DFT results

HSE predicts that CsMgCl3 (cesium magnesium chloride) (space group No. 221) (in the unit cell of CsCdCl3) has a mean nearest-neighbour distance of 2.862 Å and an average distance from the Mg site to its 6 nearest neighbors of 2.643 Å. BEEF-vdW gives TaPdTe3S (space group No. 156) a density of states within about 0.2 eV of the Fermi energy of 0.577 states/eV per atom. HSE gives Sc4Ga3N7 (space group No. 160) an electron effective mass m* of 0.45 m0. PET-MAD-S 1.6 (machine-learned potential) gives Nb6Al2InC3 (space group No. 8) a polycrystalline transverse sound velocity of 3.733 km/s and an elastic Debye temperature θD of 501.3 K. r2SCAN+D4 predicts that ordered Cs0.5Rb0.5TlHgS2 (space group No. 3) has a computed direct gap Eg,dir of 1.798 eV. GW (G0W0@r2SCAN) gives ordered Hg0.125Zn0.875S0.75Te0.25 (space group No. 156) a computed direct gap Eg,dir of 1.170 eV. GGA-PBEsol gives Al4AsSb3 (space group Pmm2) a modulus of rigidity (Hill average) of 31.10 GPa, a Young's modulus E in the Hill approximation of 79.03 GPa, a ν_VRH of 0.271, an empirically predicted hardness HV of 4.696 GPa and a polycrystalline longitudinal elastic wave velocity vl of 4.887 km/s. LDA predicts that Sc2MoAl2Ga (space group C2/m) (+5.4% shear strain between [010] and [100]) has a density of states within about 0.2 eV of the Fermi energy of 0.757 states/eV per atom, a strain energy per atom of 13.48 meV per atom and a shear stress component of 4.738 GPa. HSE predicts that SbInSe3 (space group R3c) has a computed direct gap Eg,dir of 1.501 eV and a hole effective mass (harmonic mean over directions) of 0.725 m0. In experiments on SbInSe3 (Pnma), the band gap is 0.92 eV (optical measurement). r²SCAN gives MgCdPbSiPAs3 (space group P1) a computed band gap Eg of 0.6 eV. GGA-PBEsol predicts that ordered Hf0.5Ti0.5O2 (space group No. 12) (remark: without LO-TO splitting) has a highest optical phonon frequency at Γ of 804 cm^-1. HSE gives CuZn3 (space group No. 139) a density of states within about 0.2 eV of the Fermi energy of 0.234 states/eV per atom and an average band velocity magnitude at EF of 12.01 10⁵ m/s. SG4 gives Au3In (space group No. 221) a ΔEf of -0.1 eV per atom. r²SCAN gives ZnTaN2 (space group No. 123) (in the unit cell of MgTaN2) a resistivity–mean free path product in the basal plane of 10.70 10⁻¹⁶ Ω m² and a ρλ product along [001] of 12.76 10⁻¹⁶ Ω m². HSE gives TiCu4 (space group No. 87) (remark: doubtful: it includes the strain energy of another functional's geometry) a ΔEf of 0.0 eV per atom. In experiments on TiCu4 (Pnma), the formation enthalpy is -27.65 kJ/mol (calorimetry). r²SCAN gives Mo7Ag (space group No. 123) a cell volume per atom of 16 Å³ per atom. r²SCAN predicts that ordered Cd0.4Zn0.6Se0.6Te0.4 (space group No. 160) (biaxially strained by -0.5% in the (11-20) plane) has an out-of-plane strain normal to (11-20) of 0.431 %. r²SCAN predicts that half-Heusler TaIrGe (in the unit cell of TaIrSi) has a mean nearest-neighbour distance of 2.564 Å and an average distance from the Ge site to its 4 nearest neighbors of 2.564 Å. rSCAN predicts that HfCu3 (space group No. 221) has a cell volume per atom of 14 Å³ per atom. r2SCAN+D4 gives ordered CsIn0.5Ga0.5Se2 (space group No. 5) a hole effective mass (harmonic mean over directions) of 1.339 m0, an ω_max(Γ) of the simulation cell of 265.1 cm^-1 and a formation energy referenced to the C2/c phases of CsGaSe2 and CsInSe2 of 5.119 meV per atom. r2SCAN+rVV10 predicts that Ti4AuAsO2 (space group No. 187) has a density of states within about 0.2 eV of the Fermi energy of 0.439 states/eV per atom. r²SCAN predicts that Nb8NiRu3 (space group No. 12) (remark: doubtful: the cell and its end members may not have kept one structure) has a formation energy referenced to the I4/mmm phases of Nb2Ru and Nb2Ni of 56.47 meV per atom. r2SCAN+D3(BJ) predicts that Sb2BiPTe2Se4 (space group Cm) has an electron effective mass m* of 0.27 m0. GGA-PBEsol gives ordered Ga0.25Al0.75N (space group No. 12) (external pressure of 12 GPa) (remark: without LO-TO splitting) a highest optical phonon frequency at Γ of 758 cm^-1.